First-principles data

Formula  Symmetry  Case  Theory  Remark  Result  lab value
NiCo2Si6  P-3m1  neutral Co antisite on the Ni site, 36-atom simulation cell  PBEsol  doubtful  DOS near E_F (about ±0.4 eV) 0.252 states/eV per atom  -
quartz-type germanium dioxide  -  (0001) surface plane, slab thickness = 9.6 Å  PBE  -  electron affinity χ 4.92 eV  -
Fe2CoCu  Pmmm  (110) surface, 4.2 Å film  PBE  -  net magnetic moment μ 1.85 μB/atom  -
TaMo  Cmmm  -  PW91  -  DOS near E_F (about ±0.4 eV) 0.736 states/eV per atom  -
cotunnite-type barium chloride  -  Te at the Cl position (12-fold site), 6.25% Te substitution  PBEsol  -  lattice parameter along the a axis 7.693 Å; lattice parameter b 4.704 Å; lattice constant c 9.736 Å; average bond length at the dopant site (12 nearest neighbors) 3.611 Å; relative variation of the volume per atom 3.448 %  -
ordered Hf0.5Zr0.5O2  P21/c  (001) surface plane, slab thickness = 5.4 Å  revTPSS  doubtful: it includes the strain energy of another functional's geometry  surface formation energy 1.31 J/m2  -
InAlGa2As2Sb2  Pm  -  PBE+D3  -  volume per atom 27.9 A^3/atom  -
Sn2CuAu  P-3m1  (10-10) surface plane, slab thickness = 3.7 Å  PBEsol  -  avg. NN distance r_NN 2.614 Å; geometric slab thickness excluding atomic radii 1.883 Å; separation of the closest pair of atoms 2.611 Å  -
GeH  -  neutral H vacancy in a sheet, 36-atom cell  rev-vdW-DF2  doubtful  workfunction 4.80 eV  -
NiCoGeSi  P21/m  -  PBE  -  E_f -0.39 eV per atom  -
ordered GaSe0.5S0.5  P-6m2  Si at the Ga position (next to 1 Ga and 3 S), substitution level 1/16  MACE-MPA-0+D3(BJ) (machine-learned potential)  -  substitutional energy 0.80 eV  -
ordered AlSb0.25As0.75  P-43m  -  PBEsol  -  B_0 67 GPa  -
ordered Hf0.75Ti0.25O2  I-42m  -  PBEsol  -  crystallographic density D_x 9.237 g/cm³; avg. NN distance r_NN 1.970 Å; lattice parameter along the a axis 4.985 Å; lattice constant c 10.29 Å; mean Hf–neighbor distance (4 nearest neighbors) 2.078 Å; mean Ti–neighbor distance (4 nearest neighbors) 1.855 Å  -
wurtzite aluminum arsenide  -  neutral As vacancy, 36-atom simulation cell  HSEsol  -  net spin magnetization integrated over the cell 1 μB; largest atomic spin magnetic moment 0.129 μB  -
ordered GeS0.4Te0.6  Cm  -  PBEsol  -  calculated maximum bandgap in the neighbourhood of the Fermi energy 0.396 eV; calculated energy gap between occupied and unoccupied states 0.396 eV  -
orthorhombic LaScO3  Pnma  -  HSE03  -  calculated maximum bandgap in the neighbourhood of the Fermi energy 5.616 eV; calculated energy gap between occupied and unoccupied states 5.616 eV  band gap = 6.0 eV (onset of optical conductivity)
δ-TiH2  Fm-3m  (111) surface, 23.0 Å film  MACE-MPA-0 (machine-learned potential)  -  surface formation energy 1.42 J/m2  -
Sn4S6TeSe  R3m  -  r2SCAN  -  speed of sound (shear waves, polycrystal) 2.341 km s⁻¹; Debye temperature from elastic wave velocities 262.8 K  -
L12 Pt3Ni  -  -  PBE  not the ground state  crystallographic density D_x 18.38 g/cm³; avg. NN distance r_NN 2.740 Å; lattice parameter along the a axis 3.875 Å; mean Ni–neighbor distance (12 nearest neighbors) 2.740 Å; mean Pt–neighbor distance (12 nearest neighbors) 2.740 Å  -
L10 CuNi  -  (110) surface plane, slab thickness = 7.0 Å  LDA  -  calculated bandgap energy 0.00 eV  -
GaIn2AsSb2  Imm2  (010) surface plane, slab thickness = 20.2 Å  SCAN  doubtful: the k-points may have missed a band edge, or a crossing of bands  ionization potential (IP) 4.65 eV  -
MoWSTe3  P3m1  neutral Te vacancy (site 3 of 3), relative to the pure elements, supercell of 24 atoms  rVV10  -  formation energy 2.52 eV  -
MnAs  Pnma  -  PET-OMat-S (machine-learned potential)  -  volume per atom 14.1 A^3/atom  -
ordered TiSi0.75Ge0.25  Pmmm  Nb at the Ti position (site 1 of 2), 6.25% Nb substitution  PBEsol  -  DOS near E_F (about ±0.4 eV) 0.617 states/eV per atom  -